Simulation summary

PET-MAD-S 1.6 (machine-learned potential) predicts that zirconium titanium nitride (Zr4Ti4N5) (space group P-4m2, no. 115) has a c44 of 114.8 GPa and a Poisson's ratio from the Hill-averaged bulk and shear moduli of 0.233.

PBE predicts that a neutral P interstitial in Ga6PAs2Sb3 (space group Pm) (24-atom cell) has a theoretical E_LUMO − E_HOMO of 0.000 eV.

PET-MAD-S 1.6 (machine-learned potential) predicts that tantalum niobium carbide (Ta2NbC3) (space group Immm, no. 71) has a lowest q = 0 optical phonon frequency ν_opt (minus sign if imaginary) of 60.08 cm-1.

r2SCAN gives Cd2V2O7 (space group C2/m) a theoretical VBM–CBM gap of 2.8 eV.

PBE gives a neutral Ga-on-Li antisite in intermetallic Ga3Li (space group R-3m, no. 166) (-1.6% biaxial strain in the (111) plane, 36-atom supercell) an average nearest-neighbor outward relaxation at the defect site of 0.039 angstrom and a max. displacement of host atoms of 0.055 angstrom.

LDA gives a neutral Ti-on-Mo antisite in lanthanum titanium molybdenum nitride (La2TiMoN4) (space group P-6m2, no. 187) (32-atom supercell, referenced to the pure elements) (remark: doubtful: it includes the strain energy of another functional's geometry) an energy of formation of -2.2 eV.

PBE predicts that the (10-10) facet of tantalum nitride (TaN) (space group P63/mmc, no. 194) (5.1 Å thick film) has a mean density of states in a window of roughly ±0.2 eV centred on EF of 0.613 states/eV per atom.

PBE predicts that cubic cobalt(II,III) oxide has a maximum site-projected spin moment of 2.236 μB. Experiment gives it an ordered moment of 3.02 μB (normal spinel, for Co).